Calculated properties

PBE run on beta-silicon carbide finished: volume per atom = 10.5 Å³ per atom; vs experimental value: volume = 10.35 Å³/atom (diffraction)
PBEsol run on AgAl (space group P3m1, trigonal), in the AgIn lattice finished: average nearest-neighbor distance ⟨d_NN⟩ = 2.917 angstrom, average distance from the Al site to its 12 nearest neighbors = 3.072 angstrom
PET-OMat-S (machine-learned potential) run on antifluorite rubidium sulfide, biaxially strained by -1.2% in the (110) plane finished: volume per atom = 39.5 Å³ per atom; vs experimental value: unstrained Rb2S (Fm-3m): volume = 37.31 Å³/atom (diffraction)
PBEsol on HSE06 bands + SOC run on InAlP₂ (space group P4̄m2, tetragonal), -0.8% [110] uniaxial strain finished: directionally averaged electron mobility at room temperature = 339.7 cm²/(V s), electron mobility μ_e in the loading direction at room temperature = 182.2 cm²/(V s), mean transverse electron mobility (⊥ to the loading axis, 300 K) = 418.5 cm²/(V s), isotropically averaged hole mobility (T = 300 K) = 213.3 cm²/(V s), longitudinal hole mobility μ_h (along the stress, T = 300 K) = 245.9 cm²/(V s), mean transverse hole mobility μ_h (⊥ loading axis, T = 300 K) = 197.0 cm²/(V s); vs experimental value: Al0.5In0.5P (alloy, F-43m): electron mobility = 400 cm²/(V s) (1e+17 carriers per cm³, 300 K, n-type, Se-doped)
PET-OMAD-S (machine-learned potential) run on Li2AuSn (space group F-43m), at 16 GPa finished: Voigt–Reuss–Hill shear modulus = 31.68 GPa, Young's modulus E in the Hill approximation = 88.25 GPa, C11 = 148.4 GPa, C12 = 131.3 GPa, C44 = 69.70 GPa, ν_H = 0.393
AM05 run on TaNbMo (space group P3m1) finished: E_form = -0.08 eV/atom
LAK run on rock-salt SrS (space group Fm-3m), +1% uniaxial strain along [001] finished: calculated lowest direct band-gap energy E_dir = 3.610 eV; vs experimental value: unstrained SrS (NaCl structure, Fm-3m): smallest direct gap = 4.83 eV (2 K, at X)
PBEsol on HSE06 bands + SOC run on MgZnO₂ (space group P3m1, trigonal), biaxially strained by +2% in the (0001) plane finished: directionally averaged electron mobility at room temperature = 160.6 cm²/(V s), mean mobility of electrons parallel to the strained plane at room temperature = 188.9 cm²/(V s), out-of-plane component of the electron mobility μ_n under in-plane strain (300 K) = 103.8 cm²/(V s)
GW (G0W0@PBE) run on GaAlO3 (space group R3m) finished: calculated lowest direct band-gap energy E_dir = 3.858 eV; vs experimental value: GaAlO3 (alloy, R-3c): band gap = 6.45 eV (film, XPS energy-loss onset)
PBEsol run on rock-salt ZrC (space group Fm-3m), at 3 GPa finished: lattice constant a = 4.652 angstrom, density ρ = 6.810 g cm⁻³, average nearest-neighbor distance ⟨d_NN⟩ = 2.326 angstrom, minimum distance from C to its nearest neighbors = 2.326 angstrom, longest C–neighbour distance in the first coordination sphere = 2.326 angstrom, relative volume change = -1.229 %; vs experimental value: ZrC (Fm-3m) at ambient pressure: a = 4.693 Å, density = 6730 kg/m³
r2SCAN run on GeSi3 (space group P-4m2), -2.4% biaxial strain in the (001) plane finished: volume per atom = 20.1 Å³ per atom
PBEsol run on hexagonal Li3P (space group P63/mmc), -2% biaxial strain in the (0001) plane finished: lowest optical phonon frequency at Γ (imaginary shown as negative) = 132.7 cm-1
PBEsol run on palladium sulfide (space group P6₃/mmc, hexagonal) finished: mean density of states in a window of roughly ±0.2 eV centred on E_F = 0.483 states/eV per atom, average Fermi velocity = 4.308 10⁵ m/s, unscreened plasma energy averaged over polarisation directions = 4.494 eV, intraband plasma frequency ω_p (E ∥ ab) = 3.615 eV, ω_p ∥ c = 5.870 eV, orientationally averaged ρλ figure of merit = 14.47 10⁻¹⁶ Ω m²
LDA run on GaAl₃As₄ (space group P4̄3m, cubic), in the InAl₃As₄ lattice finished: calculated E_gap = 0.83 eV; vs experimental value: unstrained Ga0.25Al0.75As (alloy, F-43m): band gap = 2.0 eV (300 K, indirect, Schottky barrier photoresponse)
r2SCAN run on rock-salt PbSe (space group Fm-3m) finished: K_0 = 53 GPa; vs experimental value: bulk modulus = 47.9 GPa (rock salt, 298 K, high-pressure neutron powder diffraction)
optB88-vdW run on B2 cobalt aluminide (space group Pm3̄m, cubic), +2% [001] uniaxial strain finished: volume per atom = 11.5 Å³ per atom
PBEsol run on anti-CdI2-type dititanium oxide finished: mean density of states in a window of roughly ±0.2 eV centred on E_F = 0.365 states/eV per atom, average Fermi velocity = 3.621 10⁵ m/s, unscreened plasma energy averaged over polarisation directions = 3.628 eV, intraband plasma frequency ω_p (E ∥ ab) = 2.971 eV, ω_p ∥ c = 4.674 eV, orientationally averaged ρλ figure of merit = 16.22 10⁻¹⁶ Ω m²
PBEsol run on titanium aluminide (space group I4₁/amd, tetragonal) finished: average Fermi velocity = 2.921 10⁵ m/s, Voigt–Reuss–Hill shear modulus = 55.19 GPa, Young's modulus E in the Hill approximation = 143.2 GPa, C11 = 163.0 GPa, C12 = 146.4 GPa, C13 = 52.74 GPa; vs experimental value: TiAl (P4/mmm): Young's modulus = 176 GPa; TiAl (γ, P4/mmm): shear modulus = 70.1 GPa
r2SCAN run on calcium selenide (space group P6₃/mmc, hexagonal) finished: calculated lowest direct band-gap energy E_dir = 3.011 eV; vs experimental value: CaSe (Fm-3m): smallest direct gap = 4.9 eV (at an unstated temperature)
PBEsol run on B6O (space group R-3m), -1% biaxial strain in the (0001) plane finished: (0001) out-of-plane strain = 0.240 %
non-SCC DFTB (tight binding) run on beta-cristobalite silica (space group I4̄2d, tetragonal), biaxially strained by -1.5% in the (110) plane finished: energy relative to the unstrained structure = 2.024 meV per atom, mean biaxial stress (tension positive) = -1.557 GPa
HSEsol run on 3R-copper aluminum oxide, P = 8 GPa finished: calculated E_gap = 3.66 eV
HSE06 run on ScAlN₂ (space group P3m1, trigonal), biaxially strained by -1.2% in the (0001) plane finished: calculated lowest direct band-gap energy E_dir = 4.420 eV
PBEsol run on W3Ag (space group Cmmm) finished: mean density of states in a window of roughly ±0.2 eV centred on E_F = 0.618 states/eV per atom, average Fermi velocity = 5.362 10⁵ m/s, unscreened plasma energy averaged over polarisation directions = 6.178 eV, orientationally averaged ρλ figure of merit = 8.466 10⁻¹⁶ Ω m²